DFT results

GGA-PBEsol predicts that InMoSc<sub>2</sub>Ti<sub>2</sub> in P4/mmm has a net magnetic moment μ of 0.00 Bohr magnetons per atom.

r²SCAN predicts that GaGe2Si4As in R3m has a ΔE<sub>f</sub> of -0.09 eV per atom.

r²SCAN predicts that the (001) surface of lithium metaborate (LiBO<sub>2</sub>) in P2<sub>1</sub> has a VBM depth below vacuum of 6.59 eV.

G₀W₀@r2SCAN (with r2SCAN's spin-orbit coupling added) gives AsBiO<sub>3</sub> in P2<sub>1</sub>/c a calculated minimum direct band gap (G0W0+SOC) of 4.51 eV and a calculated offset of the smallest direct gap above the band gap in G0W0 with SOC of 0.21 eV.

r²SCAN gives Sc3MgN in Pm-3m a density ρ of 3.13 g/cm^3, an E<sub>hull</sub> (compound itself excluded from the hull) of -4 meV atom⁻¹, an E<sub>coh</sub> per atom of 4.61 eV per atom and a Fermi-level density of states of 0.77 per eV per atom.

r²SCAN gives Cu<sub>2</sub>O<sub>2</sub>Zn in P4<sub>1</sub>2<sub>1</sub>2 a density ρ of 6.20 g/cm^3, an E<sub>hull</sub> (compound itself excluded from the hull) of 59 meV atom⁻¹ and an E<sub>coh</sub> per atom of 3.89 eV per atom.

r²SCAN gives Ir<sub>3</sub>RuSc<sub>4</sub> in Im-3m an elastic shear modulus of 87 GPa and a tensile modulus of 223 GPa.

HSE predicts that AlBN<sub>2</sub> in I-42d has a volume of 7.9 Å³ per atom.

AMSET without the carriers' screening of phonons (r2SCAN's bands fitted to HSE06's, with spin-orbit coupling) predicts that GeHg<sub>2</sub>Te<sub>4</sub> in I-4 (temperature: 600, bands: hse06, carriers: holes, doping: 19) has a thermoelectric power from AMSET for 10¹⁹ holes/cm³ at 600 K of 302 uV/K, a maximum p-type power factor at 600 K from AMSET of 13.7 μW/(cm K²), a (S²σ)_max for hole doping along the highest-PF axis (AMSET, T = 600 K) of 14.4 μW/(cm K²), a p-type power factor anisotropy at 600 K (AMSET, best-axis peak over worst-axis value at the same doping) of 1.1 and a figure of merit zT at 600 K and optimal hole doping, using an assumed value of κ<sub>l</sub> of 0.49.

Boltzmann equation in PET-MAD, on a structure that the potential relaxed and DFT didn't predicts that yttrium oxytelluride (Y<sub>2</sub>O<sub>2</sub>Te) in I4/mmm (temperature: 300, grain: 20) has an average κ<sub>L</sub> at 300 K (MLIP, BTE) of 11.07 W m⁻¹ K⁻¹, a MLIP-BTE lattice thermal conductivity κ<sub>L</sub> in the best-conducting direction at 300 K of 14.03 W m⁻¹ K⁻¹, a min. principal κ<sub>L</sub> (300 K, BTE, MLIP) of 5.13 W m⁻¹ K⁻¹, a ratio of largest to smallest principal lattice thermal conductivity at 300 K from the phonon Boltzmann equation with a machine-learnt potential of 2.73, a MLIP-BTE average κ<sub>lat</sub> at 300 K with no isotope scattering of 11.27 W m⁻¹ K⁻¹ and a phonon ⟨Γ/ω⟩ at 300 K (MLIP, BTE) of 1.33 %.

r2SCAN+rVV10 gives GeHfSi in Cmcm a ΔE<sub>f</sub> of -0.54 eV per atom.

r2SCAN+U predicts that CoCr<sub>4</sub>MgO<sub>8</sub> in F-43m has a density ρ of 4.79 g/cm^3 and an E<sub>hull</sub> (compound itself excluded from the hull) of 1 meV atom⁻¹.

r2SCAN+rVV10 gives GeHfS<sub>4</sub>Sn in Pnma an elastic shear modulus of 20 GPa and a tensile modulus of 51 GPa.

r2SCAN+rVV10 predicts that BaPbSe<sub>2</sub> in I4<sub>1</sub>/amd has a volume of 32.6 Å³ per atom.

r2SCAN+rVV10 predicts that KNaS<sub>2</sub>Sb<sub>2</sub>Se<sub>2</sub> in P1 has a net magnetic moment μ of 0.00 Bohr magnetons per atom.

r2SCAN+rVV10 predicts that Ta3Sn in Pm-3n has a volume of 18.4 Å³ per atom. In the lab, it shows a volume of 18.36 Å³/atom (diffraction).

QSGW gives In2Se3 in P63mc a calculated bandgap energy of 1.16 eV. In experiments on In2Se3 (alpha (3R), rhombohedral layered, R3m), the band gap is 1.25 eV (300 K, scanning tunnelling spectroscopy).

HSE gives rutile tin(IV) oxide (temperature: 300) a highest principal lattice thermal conductivity at 300 K from the Peierls–Boltzmann equation with the HSE06 hybrid functional of 61.13 W m⁻¹ K⁻¹, an average lattice thermal conductivity without isotope scattering at 300 K from the Boltzmann transport equation using HSE06 of 49.44 W m⁻¹ K⁻¹, a 4ph share of the total scattering rate of heat-carrying phonons at 300 K (HSE06 phonon BTE) of 3.5 %, a κ-weighted median phonon MFP (HSE06, BTE, 300 K) of 83.6 nm, a lattice thermal conductivity along the a axis at 300 K from the Boltzmann transport equation with HSE06 of 39.68 W m⁻¹ K⁻¹ and a lattice thermal conductivity along the b axis at 300 K from the Boltzmann transport equation with HSE06 of 39.68 W m⁻¹ K⁻¹. In the lab, it shows a thermal conductivity of 55 W/(m K) (rutile, in the basal plane).

r²SCAN gives wurtzite lanthanum mononitride an electronic part of the relative permittivity (ε<sub>el</sub>) of 6.55, a wavenumber of the lowest optical phonon at the Γ point of 94 1/cm, a highest optical phonon frequency for q → 0 including the nonanalytic term of 539 1/cm and a mean polar phonon frequency of 314 1/cm.

r²SCAN predicts that Ag<sub>6</sub>Al<sub>4</sub>Ge<sub>2</sub>O<sub>12</sub>Sr in Cm has a ΔR between polarizations at 633 nm of 33 points, an avg. imaginary dielectric constant from band-to-band transitions (800–2500 nm) of 0.0, a volume-normalized absorption cross-section of a small spherical particle in water, averaged over λ = 700–1350 nm of 34.2 μm² per μm³ and a volume-normalized absorption cross-section of a small spherical particle in water, averaged over λ = 400–700 nm of 8.5 μm² per μm³.

HSE gives I<sub>3</sub>Li<sub>2</sub> in C2/m a calculated bandgap energy of 2.54 eV.

r²SCAN gives HfO<sub>8</sub>Pt<sub>2</sub>Zn<sub>2</sub> in Pnnm a ΔE<sub>f</sub> of -1.63 eV per atom.

a learned potential, harmonic, on a structure that the potential relaxed and DFT didn't predicts that BaSn in Cmcm has a wavenumber of the lowest-lying q = 0 optical phonon computed with an ML potential (negative for an unstable mode) of 58 1/cm, a maximum phonon frequency at Γ from a machine-learned interatomic potential (no NAC) of 146 1/cm, a lowest cell-doubling zone-boundary phonon frequency (MLIP, imaginary modes shown as negative) of 29 1/cm, a MLIP minimum phonon frequency ω<sub>min</sub> (negative if imaginary, otherwise 0) of 0 1/cm, a highest phonon wavenumber calculated with a machine-learning force field of 146 1/cm and a first moment of the normalised phonon DOS from a machine-learned potential of 86 1/cm.

Boltzmann equation in r2SCAN predicts that CrNO<sub>2</sub>Ti in Cc (temperature: 300) (remark: without scattering by spins) has a direction-averaged lattice contribution to the thermal conductivity at 300 K from Boltzmann transport theory at the r2SCAN level of 19.34 W m⁻¹ K⁻¹, a r2SCAN BTE phonon thermal conductivity κ<sub>ph</sub> in the direction of poorest heat conduction at 300 K of 18.66 W m⁻¹ K⁻¹ and a r2SCAN Boltzmann-transport lattice thermal conductivity anisotropy (highest/lowest direction) at 300 K of 1.09.

r²SCAN predicts that skutterudite Ir<sub>2</sub>Sn<sub>3</sub>Te<sub>3</sub> has an elastic shear modulus of 58 GPa and a tensile modulus of 144 GPa.

r²SCAN predicts that Cd<sub>3</sub>LaPd<sub>2</sub> in P6/mmm has a net magnetic moment μ of 0.00 Bohr magnetons per atom.

r2SCANh gives O<sub>3</sub>SnZr in R-3 a ΔE<sub>f</sub> of -2.68 eV per atom.

Boltzmann transport at a constant relaxation time (r2SCAN's bands fitted to HSE06's, with spin-orbit coupling) gives tungsten silicide (WSi<sub>2</sub>) in Cccm an intrinsic (undoped) thermoelectric power at 600 K of -15 uV/K, a transport effective mass of electrons for n = 10²⁰ cm⁻³ at 600 K of 0.25 m0, an n-type Seebeck coefficient S (CRTA, n = 10²⁰ cm⁻³, T = 600 K) of -36 uV/K, a p-type conductivity mass at 600 K and a doping level of 10²⁰ cm⁻³ of 0.43 m0, a p-type Seebeck coefficient S (CRTA, p = 10²⁰ cm⁻³, T = 600 K) of 9 uV/K and an n-type Fermi surface complexity factor N<sub>v</sub>*K* at 10²⁰ cm⁻³ and 600 K of 1.8.

GW (G₀W₀@HSE06) predicts that Be4Pd2Se5S in P-4m2 (start: HSE06) has a calculated bandgap energy of 1.97 eV.

r2SCAN+rVV10 predicts that a (101)-oriented Cs<sub>2</sub>HgSiTe<sub>4</sub> surface in I-42m has an E<sub>surf</sub> of 0.34 J/m2.

r2SCAN+rVV10 predicts that BiSb3SiTe3 in C2/m has a ΔE<sub>f</sub> of -0.11 eV per atom.

r²SCAN predicts that Ba2HfSi2O8 in P-3 has a density ρ of 4.90 g/cm^3, an E<sub>hull</sub> (compound itself excluded from the hull) of 53 meV atom⁻¹ and an E<sub>coh</sub> per atom of 6.58 eV per atom.